formula & space group & case & method & remark & result & experiment \\
\hline
rinneite (K₃NaFeCl₆) & - & - & HSE06 & - & largest local magnetic moment (spin contribution) 3.664 Bohr magnetons & - \\
Cu₃AlS₄ & I4̄2m & - & r²SCAN+D3(BJ)+SOC & - & electronic DOS in a window of about ±0.4 eV centered on the Fermi energy 0.615 states/eV per atom & - \\
MgCd₄Se₅ (010) surface & Cm & film thickness 8.6 Å & r²SCAN+D4 & - & ionization potential (IP) 6.10 eV & - \\
Ti₆Mo₂Al₃Co & Cmmm & - & PET-OMat-S (machine-learned potential) & - & S-wave velocity of the polycrystalline material 3.322 km/s; Debye temperature derived from elastic moduli 441.7 K & - \\
MoW₇N₈ & Imm2 & - & PBEsol & - & ΔH_f -0.41 eV per atom & - \\
coesite (SiO₂) & - & Be_Si defect (site 2 of 2), 1/8 substitution & r2SCAN & - & substitutional energy 6.48 eV & - \\
Ni₆In₂C & P4/mmm & Ge_C defect, 1/4 substitution & r2SCAN & - & lattice constant a 3.840 Å; c 7.535 Å; ⟨d⟩ from the doped site to its 6 NNs 2.343 Å; lattice volume change on a per-atom basis 3.597 % & - \\
MgZn3O4 & P21/m & - & r²SCAN+D3(BJ) & - & calculated band-gap energy 2.35 eV & MgZn3O4 (alloy, P63mc): band gap = 3.83 eV (film, optical absorption) \\
Ga2GeO5 & Pnnm & Ta substituting for Ge, 1 in 4 & r2SCAN & - & substitutional energy -1.40 eV & - \\
YCu₄Zn₂ (101) surface & I4/mmm & film thickness 3.9 Å & HSE06 & - & work function 4.34 eV & - \\
MgIn₈Bi₆ & R3̄ & neutral Inᵢ defect, supercell size: 30 atoms, reference: pure elements & r2SCAN & - & defect formation enthalpy ΔH_f 0.26 eV & - \\
Zr₂Te & C2/m & neutral V_Zr defect (next to 5 Te and 8 Zr), Zr-rich limit, 36-atom supercell & MACE-MPA-0 (machine-learned potential) & - & defect formation enthalpy ΔH_f 1.49 eV & - \\
IrPTe & P2₁/c & - & TPSS & - & reciprocal of the direction-averaged inverse hole effective mass 0.347 mₑ & - \\
Fr₂KYBr₆ (110) surface & Fm3̄m & film thickness 12.4 Å & HSE06 & - & calculated min. direct gap 4.910 eV & - \\
La₃Fe₂Sn₇ & P2/m & Y_La defect (next to 4 Fe and 10 Sn), 1/6 substitution & r2SCAN & doubtful & total spin moment per cell 7.561 Bohr magnetons; largest local magnetic moment (spin contribution) 2.082 Bohr magnetons & - \\
Fr₂HCl (112̄0) surface & R3̄m & film thickness 14.2 Å & HSE06 & - & CBM depth below vacuum 0.77 eV & - \\
Ca₂HfZrSb₄ & P2/m & neutral Zr_Hf defect, supercell size: 32 atoms, reference: pure elements & SCAN+rVV10 & doubtful: it includes the strain energy of another functional's geometry & defect formation enthalpy ΔH_f -0.46 eV & - \\
RuCuO₄ & Pnc2 & neutral V_O defect (next to 2 Cu and 1 Ru), supercell size: 24 atoms, reference: pure elements & r²SCAN+rVV10 & - & defect formation enthalpy ΔH_f 1.67 eV & - \\
MnPdTe₄ & P2/m & - & r2SCAN & - & net spin moment 0.50 μB per atom & - \\
TiCoSn & P63/mmc & - & PBEsol & - & C33 248.2 GPa; C44 54.57 GPa; Poisson's ratio from the Hill-averaged bulk and shear moduli 0.341; longitudinal wave speed c_L in a polycrystal 5.317 km/s; S-wave velocity of the polycrystalline material 2.614 km/s; Debye temperature derived from elastic moduli 353.7 K & - \\
Y₅Ir₂O₁₂ & C2/m & - & SevenNet-0 (machine-learned potential) & - & volume 13.5 Å^3/atom & - \\
SnSiGe₂ & P3m1 & neutral Ge_Si defect (next to 1 Ge and 3 Si), 32-atom supercell & HSE06 & doubtful & electronic DOS in a window of about ±0.4 eV centered on the Fermi energy 0.136 states/eV per atom & - \\
AgFeRh₄AlGa & I4̄m2 & - & PBEsol & - & density ρ 10.18 g/cm³; mean nearest-neighbour distance 2.580 Å; lattice constant a 5.954 Å; c 12.37 Å; mean Al–neighbor distance (8 nearest neighbors) 2.615 Å; mean Ga–neighbor distance (8 nearest neighbors) 2.611 Å & - \\
Cs₂Sn₂O₃ & R3̄m & - & SevenNet-0 (machine-learned potential) & - & bulk elastic modulus 18 GPa & - \\
Pt7In & Fm-3m & Sn substituting for In, 1 in 4 & HSE06 & doubtful & substitutional energy 0.06 eV & - \\
Hf₂Zr₂Ni₃As₈ & P4̄m2 & Si_As defect (site 3 of 4), x_Si = 12.5% & HSE06 & - & electronic DOS in a window of about ±0.4 eV centered on the Fermi energy 0.302 states/eV per atom & - \\
Cd2Zn5S6Te & R3m & neutral S vacancy (site 5 of 6), 42-atom cell, from the pure elements & LDA & - & defect formation enthalpy ΔH_f 3.54 eV & - \\
TiNb2CN2 & I4/mmm & (110) surface, 6.5 Å film & HSE06 & - & calculated band-gap energy 0.00 eV & - \\
RbMnSe₂ & I4̄m2 & neutral V_Rb defect, 36-atom supercell & PBEsol & - & electronic DOS in a window of about ±0.4 eV centered on the Fermi energy 0.492 states/eV per atom; spin polarization P close to the Fermi level 91.18 %; total spin moment per cell 35 Bohr magnetons; largest local magnetic moment (spin contribution) 3.679 Bohr magnetons & - \\
Pt₂Ni₃ (110) surface & I4/mmm & film thickness 3.8 Å & PBEsol & - & net spin moment 0.56 μB per atom & - \\
B2 CoGa & - & - & rev-vdW-DF2 & - & electronic DOS in a window of about ±0.4 eV centered on the Fermi energy 0.628 states/eV per atom & - \\
Zr₃Ir & I4̄2m & - & LDA & - & electronic DOS in a window of about ±0.4 eV centered on the Fermi energy 1.170 states/eV per atom & - \\